{"formula": "Sc4GeTe3", "sg": "R3m", "xc": "r2SCAN+rVV10", "formation energy [eV per atom]": -1.29}
{"formula": "Zn3In2Te6", "sg": "C2, #5", "case": "temperature: 300", "xc": "r2SCAN+U", "lattice thermal conductivity along c at 300 K by the Boltzmann equation in r2SCAN+U [W/(m K)]": 3.90, "rise in the lattice thermal conductivity in r2SCAN+U at 300 K with one isotope of each element [%]": 1.4}
{"formula": "(110)-oriented magnesium metasilicate surface", "sg": "Pbcn, #60", "xc": "DFT (r2SCAN)", "surface energy [J/m²]": 1.06}
{"formula": "Nd2GaSe", "sg": "Cmcm, #63", "xc": "Boltzmann equation in r2SCAN+rVV10", "share of the lattice thermal conductivity that is tunnelling between modes at 300 K by the Boltzmann equation in r2SCAN [%]": 2.11, "mean width of the phonons, as a share of their frequency, at 300 K by the Boltzmann equation in r2SCAN [%]": 1.09}
{"formula": "TbRhIn", "sg": "P-62m, #189", "xc": "DFT (r2SCAN)", "volume [Å³ per atom]": 21.1, "measured": "volume 21.02 Å³/atom (diffraction)"}
{"formula": "CrFeSi2", "sg": "P21, #4", "xc": "DFT (r2SCAN)", "density [g/cm³]": 5.87, "energy above competing phases [meV/atom]": 47, "cohesive energy [eV/atom]": 4.58, "states at Fermi level [per eV per atom]": 0.23}
{"formula": "chalcopyrite CdSiAs2", "sg": "I-42d", "case": "temperature: 300, mass of: Cd, mass: 65.4", "xc": "Boltzmann equation in r2SCAN, with Cd's mass set to 65.4", "share of the lattice thermal conductivity that is tunnelling between modes at 300 K by the Boltzmann equation in r2SCAN, with one element's mass changed [%]": 1.36, "share of the heat-carrying phonons' scattering that is by four-phonon collisions at 300 K by the Boltzmann equation in r2SCAN, with one element's mass changed [%]": 15.1, "free path beyond which half of the heat is carried at 300 K by the Boltzmann equation in r2SCAN, with one element's mass changed [nm]": 190.0, "lattice thermal conductivity along a at 300 K by the Boltzmann equation in r2SCAN, with one element's mass changed [W/(m K)]": 10.83, "lattice thermal conductivity along b at 300 K by the Boltzmann equation in r2SCAN, with one element's mass changed [W/(m K)]": 10.83, "lattice thermal conductivity along c at 300 K by the Boltzmann equation in r2SCAN, with one element's mass changed [W/(m K)]": 9.25}
{"formula": "MgV4Os5", "sg": "P4/mmm", "xc": "DFT (r2SCAN)", "remark": "the magnetic order is undecided", "net magnetic moment [μB per atom]": 0.06}
{"formula": "wurtzite-derived Mg2PN3", "xc": "AMSET without the carriers' screening of phonons (r2SCAN's bands fitted to HSE06's, with spin-orbit coupling)", "share of polar phonons in the pure crystal's scattering of electrons at 600 K [%]": 80, "ratio of the best axis's peak power factor with electrons at 600 K by AMSET to the worst axis's at that doping": 2.2, "peak power factor with electrons at 600 K by AMSET along the best axis [μW/(cm K²)]": 10.6, "conductivity with 10¹⁹ electrons per cm³ at 600 K by AMSET [S/cm]": 35, "mobility with 10¹⁹ electrons per cm³ at 600 K by AMSET [cm²/(V s)]": 22}
{"formula": "Cu2AlBSe4", "sg": "I-4, #82", "xc": "derived from AMSET without the carriers' screening of phonons (r2SCAN's bands fitted to HSE06's, with spin-orbit coupling), and from the phonons' Boltzmann equation (r2SCAN+rVV10)", "peak figure of merit with holes at 600 K for the lattice scaled from 300 K": 0.338}
{"formula": "KCu2NbSe4", "sg": "Ama2", "xc": "DFT (r2SCAN)", "density [g/cm³]": 4.57, "energy above competing phases [meV/atom]": -2, "cohesive energy [eV/atom]": 4.02}
{"formula": "ErFe5Al7", "sg": "Imm2, #44", "xc": "DFT (r2SCAN)", "formation energy [eV per atom]": -0.36}
{"formula": "(100)-oriented Y3CSb surface", "sg": "P4/mbm, #127", "xc": "r2SCAN+rVV10", "work function [eV]": 2.84}
{"formula": "U3Ni3Sn4", "sg": "I-43d, #220", "xc": "DFT (r2SCAN)", "volume [Å³ per atom]": 21.0, "measured": "volume 20.44 Å³/atom (diffraction)"}
{"formula": "NaSn3Se4", "sg": "Cmmm, #65", "xc": "r2SCAN+rVV10", "formation energy [eV per atom]": -0.62}
{"formula": "perovskite calcium hafnium sulfide", "xc": "hybrid DFT (HSE06)", "calculated least direct gap [eV]": 2.32, "calculated band gap with spin-orbit coupling [eV]": 2.27}